First-principles data

TaK2Cl4F2 (C2/m) was studied in r²SCAN+rVV10, where its cohesive energy with spin-orbit coupling equals 4.28 eV/atom. Within r2SCAN meta-GGA, FeLaGeSi (P21/m) is found to have a mean Bader charge (La) of 1.46 e, a mean Bader charge (Fe) of -0.18 e, a mean Bader charge (Ge) of -0.88 e and a mean Bader charge (Si) of -0.40 e. Within r²SCAN+rVV10 shifted to the HSE06 gap, AuAsO4 (Cc) is found to have an onset of direct absorption at 1 per μm of 3.79 eV, a calculated onset above band gap of 0.25 eV, an onset of direct absorption at 10 per μm of 4.03 eV, a direct absorption at 589 nm of 0.00 per μm and an efficiency of an ideal solar cell 0.5 μm thick by direct absorption of 0.5 %. Within r2SCAN meta-GGA, Au2PtLa8 (C2/m) is found to have a permittivity at 633 nm (ε1) of -12 and a permittivity at 633 nm (ε2) of 23. Within r²SCAN+rVV10, C24H16Mo3N4O9 (C2) is found to have an electron mass (at 13° from c) of 17 m_e, an electron mass (along b) of 32 m_e and an electron mass (at 13° from the normal to the bc plane) of 39 m_e. Within r²SCAN+rVV10, Cs2PuBr6 (Fm-3m) is found to have a net moment of 0.0 μB per atom. IrRh2Hf (P4/mmm) was studied in r2SCAN meta-GGA, where its volume equals 15 Å³ per atom. corundum-type Tl2O3 was studied in r2SCAN meta-GGA, where its shear modulus equals 36.3 GPa, its Young's modulus equals 99.7 GPa, its Poisson ratio equals 0.37, its density equals 10.5 g/cm³, its hydrostatic bulk modulus equals 124 GPa and its universal anisotropy index equals 0.44. Experiment gives Tl2O3 (Ia-3) a density of 10.19 g/cm³ (288 to 298 K, black form). Experiment gives Tl2O3 (cubic bixbyite-type, Ia-3) a bulk modulus of 156 GPa (300 K, high-pressure angle-dispersive powder XRD).